DFT results

When C6H4BCl3N2Se (No. 12) (at 6 GPa) is calculated with r2SCAN+D3(BJ) (remark: without LO-TO splitting), the highest optical phonon frequency at Γ is 3303 cm-1.
When Cr3Hf2Ta3C8 (No. 10) (uniaxial [001] strain of +4.5%) is calculated with DFT-PBEsol, the largest on-site spin moment is 1.676 Bohr magnetons and the stress along the uniaxial loading direction (positive for tension) is 18.93 GPa.
When Pb4MnSe2Te3 (I4mm) (+2.4% biaxial strain in the (001) plane, other dimensions held) is calculated with WC (remark: not the ground state), the theoretical energy band gap is 0.38 eV.
When ordered Sc0.6Al0.4N (No. 119) (lattice fixed to that of Sc3Ga2N5) is calculated with hybrid DFT (HSE06), the theoretical direct gap Eg,dir is 3.283 eV.
When AgCuHgGeTe4 (I-4) (+1.6% uniaxial strain along [110], other dimensions held) is calculated with DFT (r2SCAN), the avg. NN distance rNN is 2.647 Å, the smallest first-neighbour distance of copper is 2.572 Å and the largest Cu–ligand distance in the first coordination shell is 2.575 Å.
When C6H4S4 (No. 2) (at 0.5 GPa) is calculated with HSE06+D3(BJ) (remark: without LO-TO splitting), the highest optical phonon frequency at Γ is 3255 cm-1.
When ScSbS (No. 129) (uniaxial ε_[001] = +4.5%, ε⊥ = 0) is calculated with hybrid DFT (HSE06), the theoretical energy band gap is 0.00 eV.
We ran WC on ordered Cd0.75Mg0.125Zn0.125S0.75Se0.25 (No. 42) (under biaxial strain of +2.4% in the (010) plane) and found that its theoretical energy band gap is 0.89 eV.
We ran DFT (r2SCAN) on Zn2RhAl3 (R-3m) (at 10 GPa) and found that its DOS within ~0.2 eV of EF is 0.253 states/eV per atom, its isotropic shear modulus μ (Hill approximation) is 69.88 GPa, its E_VRH is 182.1 GPa, its elastic modulus C11 is 232.2 GPa, its elastic modulus C12 is 79.40 GPa and its elastic modulus C13 is 123.2 GPa.
When PuIr3B2 (No. 191) is calculated with DFT-PBEsol, the a-axis length is 5.618 Å, the c-axis lattice parameter is 2.893 Å, the density is 17.69 g cm⁻³, the avg. NN distance rNN is 2.293 Å, the smallest first-neighbour distance of boron is 2.173 Å and the largest B–ligand distance in the first coordination shell is 2.173 Å.
We ran SevenNet-0 (machine-learned potential) on ZnGa5 (No. 65) (remark: doubtful: it relaxed to a cell whose proportions differ from the given one's by over 8%) and found that its atomic volume is 18.4 Å^3/atom.
When ScSe (No. 194) (lattice fixed to that of ScTe) is calculated with PET-OMat-S (machine-learned potential), the incompressibility is 30 GPa.
When Li3TaO4 (No. 217) is calculated with r2SCAN+rVV10, the atomic volume is 9.2 Å^3/atom. When Li3TaO4 (C2/c) is measured, the volume is 9.43 Å³/atom (293 K, diffraction).
When MgZrF6 (P4/mmm) (+0.8% biaxial strain in the (001) plane) is calculated with PBE0, the theoretical direct gap Eg,dir is 3.067 eV, the strain energy is 1.657 meV atom⁻¹ and the average in-plane stress (tensile positive) is 1.922 GPa.
When Ba2CuCl6 (No. 139) is calculated with SevenNet-0 (machine-learned potential), the elastic modulus C44 is 4.40 GPa, the ν (Hill average) is 0.386, the polycrystalline longitudinal sound velocity is 3.317 km s⁻¹, the vt (polycrystal) is 1.429 km s⁻¹ and the elastic-constant Debye temperature TD is 162.8 K.
When gray Se (shear strain of +1.5% between the [11-20] and [0001] directions) is calculated with r2SCAN+D3(BJ) (remark: doubtful: it relaxed to a cell whose proportions differ from the given one's by over 8%), the electron band mass is 0.22 mₑ.
When ZnGa2O4 spinel is calculated with TASK, the hole effective mass mh* harmonically averaged over directions is 1.577 mₑ.
When ZnTiF6 (No. 225) is calculated with GLLB-SC (remark: doubtful), the hole effective mass mh* harmonically averaged over directions is 1.058 mₑ.
We ran BEEF-vdW on Sn2Ge2Si3 (No. 160) and found that its atomic volume is 25.9 Å^3/atom.
When ordered PbS0.25Te0.75 (No. 166) is calculated with GFN1-xTB (tight binding), the atomic volume is 28.2 Å^3/atom.
When Co2PtMn (Pmmm) is calculated with DFT (r2SCAN) (remark: not the ground state; doubtful: it relaxed to a cell whose proportions differ from the given one's by over 8%), the atomic volume is 13.1 Å^3/atom.
We ran r2SCAN+D3(BJ) on CrV2S6 (No. 12) and found that its heat of formation is -0.91 eV atom⁻¹.
When CuAu-type In0.5Ga0.5P (under biaxial strain of -2.4% in the (001) plane) is calculated with DFT-PBEsol, the strain along the (001) plane normal is 2.350 %.
When TaMo2S3Se3 (Cm) is calculated with r2SCAN+rVV10, the DOS within ~0.2 eV of EF is 0.220 states/eV per atom.